DFT results

Within PBE+rVV10L, Ba2Au3Sb3O8 (R32, No. 155) (at 5 GPa) is found to have a DOS within ~0.4 eV of E_F of 0.361 states/eV per atom.
Within GGA-PBEsol, cubic aluminum antimonide (+1.2% biaxial strain in the (111) plane) is found to have a m_h* (harmonic average over directions) of 0.168 mₑ, a strain energy E_s of 2.910 meV per atom and an avg. in-plane stress (+ = tension) of 1.335 GPa. In the lab, unstrained AlSb (F-43m) shows a hole mass of 0.4 m_e (mean value).
Within PET-MAD-S 1.6 (machine-learned potential), δ-AuSn (P63/mmc) (-1% uniaxial strain along [11-20]) is found to have a cell volume per atom of 22.9 Å^3/atom. Experimentally, unstrained AuSn (P63/mmc) has a volume of 22.35 Å³/atom (diffraction).
Within mBJ, GeSi2 (Cm) (-0.75% uniaxial strain along [001]) is found to have a calculated minimum direct band gap of 1.111 eV.
Ru3C (Cmcm, No. 63) (at 6 GPa) was studied in r²SCAN+rVV10, where its DOS within ~0.2 eV of E_F equals 0.861 states/eV per atom.
Within GGA-PBE, BaSnO2S (P4/mmm) is found to have a B_0 of 87 GPa.
Within HSE03, GaB2N2P (Amm2, No. 38) is found to have a calculated energy band gap of 1.45 eV.
EuCo2NiSn2 (P-62m, No. 189) was studied in PBE+U, where its ΔE_f equals -0.17 eV per atom.
In4ScAlN6 (P3m1) (at 5 GPa) was studied in HSE, where its calculated energy band gap equals 1.84 eV.
Zn3STe2 (C222, No. 21) (+2.4% biaxial strain in the (001) plane) was studied in GGA-PBE, where its calculated energy band gap equals 0.95 eV.
Pd2Mg3 (P-3m1) was studied in GGA-PBEsol (remark: without LO-TO splitting), where its ω_max(Γ) equals 289 cm⁻¹.
InAlSe2 (Cm, No. 8) was studied in GLLB-SC (remark: doubtful), where its CBM effective mass equals 0.34 mₑ.